First-principles data

## Fe$_3$Pd$_5$ [Cmmm], (111) face
r2SCAN results
surface energy: 1.78 J/m2

## LaMg2Ni9 [R-3m]
r2SCAN results
largest atomic magnetic moment: 0.45 μ_B
μ$_{0M}$: 0.23 T
absolute DOS spin polarization at E$_F$: 50 %
ferromagnetic stabilization energy relative to the lowest competing magnetic order: 12 meV per magnetic atom

## KAlSb4 [Pnma]
r2SCAN results
r2SCAN Boltzmann-transport lattice thermal conductivity κ$_l$ along the best-conducting direction at 300 K: 2.91 W m⁻¹ K⁻¹

## HoSe$_2$ [P4/nmm]
r2SCAN+rVV10 results
V/N: 22.2 Å³/atom

## wurtz-stannite Li$_2$CdSnS$_4$
HSE06 results
calculated band gap E$_g$: 3.06 eV
lab value: band gap = 3.26 eV (powder, diffuse reflectance)

## BaLa2O4 [Pnma]
r2SCAN results
calculated band gap E$_g$: 3.59 eV

## Cu2CdSiTe2S2 [C2]
Boltzmann equation in r2SCAN results
wave-like tunneling fraction of the lattice thermal conductivity at 300 K from the Boltzmann transport equation with r2SCAN: 1.93 %
r2SCAN Boltzmann-transport lattice thermal conductivity anisotropy (highest/lowest direction) at 300 K: 1.12
minimum over directions of the lattice thermal conductivity κ$_l$ at 300 K from r2SCAN Boltzmann transport: 3.46 W m⁻¹ K⁻¹
average phonon linewidth-to-frequency ratio at 300 K from the Boltzmann transport equation with r2SCAN: 2.71 %
lattice thermal conductivity (κ$_{xx}$ + κ$_{yy}$ + κ$_{zz}$)/3 at 300 K (r2SCAN, BTE): 3.73 W m⁻¹ K⁻¹

## Ti$_3$Sn$_7$O$_{20}$ [Cmmm]
DD-r2SCANH with spin-orbit coupling results
calculated band gap E$_g$: 4.03 eV